{"formula": "Ti₂SnS₆", "sg": "P3̄1m, #162", "xc": "rev-vdW-DF2", "calculated band gap [eV]": 0.0}
{"formula": "PtPd₂Cu", "sg": "Cmcm, #63", "xc": "HSE12s", "calculated band gap [eV]": 0.0}
{"formula": "SrPd₂ZnAl", "sg": "I4̄m2, #119", "xc": "DFT (PBEsol)", "calculated band gap [eV]": 0.0}
{"formula": "BaHBrCl", "sg": "Pm, #6", "xc": "GW (G₀W₀@HSE06)", "calculated band gap [eV]": 7.7}
{"formula": "Y2NiZn", "case": "(110) film, about 10 Å thick", "xc": "HSE12", "calculated band gap [eV]": 0.0}
{"formula": "InGaAl4As6", "sg": "Cm", "xc": "DFT-LDA", "calculated band gap [eV]": 1.1}
{"formula": "Rb2MgI4", "sg": "I4/mmm", "xc": "DFT (PBEsol)", "calculated band gap [eV]": 2.6}
{"formula": "PdPbF₆", "sg": "R3̄m, #166", "xc": "hybrid DFT (HSE06)", "calculated band gap [eV]": 3.4}
{"formula": "(112̄0) TiIrGe surface", "sg": "P6̄m2, #187", "case": "film 8.5 angstroms in thickness", "xc": "v2-sregTM", "calculated band gap [eV]": 0.0, "observed": "bulk TiIrGe (Pnma): band gap = 0 eV (a metal, no gap)"}
{"formula": "LaNi₂In", "sg": "R3̄m, #166", "xc": "DFT (PBEsol)", "calculated band gap [eV]": 0.0}
{"formula": "(100) Sr₂MnO₃Cl surface", "sg": "P4/nmm, #129", "case": "film 3.9 angstroms in thickness", "xc": "hybrid DFT (HSE06)", "calculated band gap [eV]": 1.7}
{"formula": "(100) CaInClBr₂ surface", "sg": "Cmcm, #63", "case": "film 8.5 angstroms in thickness", "xc": "hybrid DFT (HSE06)", "calculated band gap [eV]": 3.6}
{"formula": "stannite-type Cu₂ZnSnS₄", "xc": "TASK", "calculated band gap [eV]": 0.7}
{"formula": "(110) Sr₃Au₂Sn surface", "sg": "P4/mmm, #123", "case": "film 8.0 angstroms in thickness", "xc": "hybrid DFT (HSE06)", "calculated band gap [eV]": 0.0}
{"formula": "RbK2V3Cl18", "sg": "Imm2", "xc": "hybrid DFT (HSE06)", "calculated band gap [eV]": 1.8}
{"formula": "(100) Rb₂MgCl₂I₂ surface", "sg": "I4/mmm, #139", "case": "film 10.2 angstroms in thickness", "xc": "DFT (r2SCAN)", "calculated band gap [eV]": 4.0}
{"formula": "InGa₅Al₄P₆Sb₄", "sg": "C2, #5", "xc": "hybrid DFT (HSE06)", "calculated band gap [eV]": 1.4}
{"formula": "(010) IrSi surface", "sg": "P2₁/c, #14", "case": "film 15.9 angstroms in thickness", "xc": "HISS", "calculated band gap [eV]": 0.0}
{"formula": "MnPt2Zn8", "sg": "Immm", "case": "(001) surface, 10.5 Å film", "xc": "hybrid DFT (HSE06)", "remark": "not the ground state", "calculated band gap [eV]": 0.0}
{"formula": "(101̄1) W₇Cr₆ surface", "sg": "R3̄m, #166", "case": "film 12.4 angstroms in thickness", "xc": "BEEF-vdW", "calculated band gap [eV]": 0.0}
{"formula": "BaSr4Zn", "sg": "P4/mmm", "xc": "DFT (PBEsol)", "calculated band gap [eV]": 0.0}
{"formula": "Rb₂Ag₂HfTe₄", "sg": "C222, #21", "xc": "MN15", "calculated band gap [eV]": 3.2}
{"formula": "ZrTiMo₂C₄", "sg": "C2/m, #12", "xc": "HISS", "calculated band gap [eV]": 0.0}
{"formula": "(010) AgCdInSe₃ surface", "sg": "Cm, #8", "case": "film 4.3 angstroms in thickness", "xc": "hybrid DFT (HSE06)", "calculated band gap [eV]": 2.4}
{"formula": "Ba₂Pt₃", "case": "(110) surface slab, about 7 Å thick, with silver in place of the outermost platinum", "xc": "rev-vdW-DF2", "calculated band gap [eV]": 0.0}
{"formula": "vacancy-ordered double perovskite K₂TiCl₆", "sg": "Fm3̄m, #225", "xc": "DFT-LDA", "calculated band gap [eV]": 2.0}
{"formula": "Ta₄SeS₁₁", "sg": "Pm, #6", "xc": "N12-SX", "calculated band gap [eV]": 0.4}
{"formula": "V4AgGaC2", "sg": "P-6m2", "case": "(11-20) surface, 7.2 Å film", "xc": "hybrid DFT (HSE06)", "calculated band gap [eV]": 0.0}
{"formula": "(101) Y₅PdCu₄ surface", "sg": "P4/mmm, #123", "case": "film 10.1 angstroms in thickness", "xc": "r2SCAN+D3(BJ)", "calculated band gap [eV]": 0.0}
{"formula": "(100) KIO₂F₂ surface", "sg": "Pca2₁, #29", "case": "film 4.1 angstroms in thickness", "xc": "vdW-DF", "calculated band gap [eV]": 4.3}
{"formula": "Ca3Zn4", "sg": "Immm", "xc": "hybrid DFT (HSE06)", "calculated band gap [eV]": 0.0}
{"formula": "(110) Nb₄Ru₅Co surface", "sg": "C2/m, #12", "case": "film 11.9 angstroms in thickness", "xc": "DFT (r2SCAN)", "calculated band gap [eV]": 0.0}